Calculated properties

* BHF₂ in P3₁21: HSE06 calculated least direct gap 9.29 eV
* Li₂Fe₃O₅ in P1: PBE+U calculated least direct gap 1.32 eV
* cesium sodium bismuth chloride (Cs₂NaBiCl₆) in Fm3̄m: HSE06 calculated least direct gap 4.87 eV
* LiAlHf2N4 in I-4m2, no spin: r2SCAN calculated least direct gap 0.69 eV
* Mn₃O₅(OH) in Cm: r2SCAN+U+rVV10 calculated least direct gap 1.15 eV
* Cs₄AsI in P2₁/m: HSE06 calculated least direct gap 1.12 eV
* Na₂Bi₂Al₃F₁₇ in C2/m: HSE06 calculated least direct gap 6.02 eV
* NaMn₂ScO₆ in Pmc2₁: HSE06 calculated least direct gap 2.54 eV
* wolframite-type scandium niobate: r2SCAN calculated least direct gap 4.04 eV [measured: band gap = 4.8 eV (monoclinic wolframite-type, powder, UV-vis diffuse reflectance)]
* Rb2NiF5 in P4/mmm: HSE06 calculated least direct gap 3.71 eV, density 3.61 g/cm³
* chromium thiophosphate (CrPS₄) in C2/m: HSE06 calculated least direct gap 2.21 eV [measured: optical gap = 1.4 eV (optical absorption edge)]
* BaCuSF in P4/nmm: HSE06 calculated least direct gap 2.76 eV [measured: band gap = 3.2 eV (P4/nmm, 298 K, bulk, undoped)]
* LiCoO2 in Pmma: HSE06 calculated least direct gap 2.62 eV
* Rb₂SbCl₆ in C2/m: HSE06 calculated least direct gap 1.02 eV
* SrMg(CO₃)₂ in R32: HSE06 calculated least direct gap 6.96 eV, density 3.30 g/cm³, energy above competing phases 28 meV/atom
* silver difluoride (AgF₂) in I4/mcm: HSE06 calculated least direct gap 1.08 eV [measured: AgF2 (alpha-AgF2, Pbca): band gap = 2.2 eV (ceramic, spectroscopic ellipsometry)]
* TlCuS in P2₁3: HSE06 calculated least direct gap 1.93 eV, calculated band gap with spin-orbit coupling 1.51 eV
* Sn₈Si₁₇O₃₂S₁₈ in R3̄m: r2SCAN+rVV10 calculated least direct gap 1.76 eV
* Tl₂Cu₂SnS₄ in C222: HSEsol calculated least direct gap 1.38 eV, density 6.57 g/cm³
* KPd₃Br₇ in P2: HSE06 calculated least direct gap 2.26 eV
* PrLuSe₃ in Cmcm: HSE06 (remark: 4f levels left out) calculated least direct gap 1.51 eV
* RbK₂VO₄ in Cc: HSE06 calculated least direct gap 5.58 eV
* ZnBe₂MoN₄ in I4̄: HSE06 calculated least direct gap 3.29 eV
* hexagonal Tb(OH)3 in P63/m: HSE06 (remark: 4f levels left out) calculated least direct gap 5.58 eV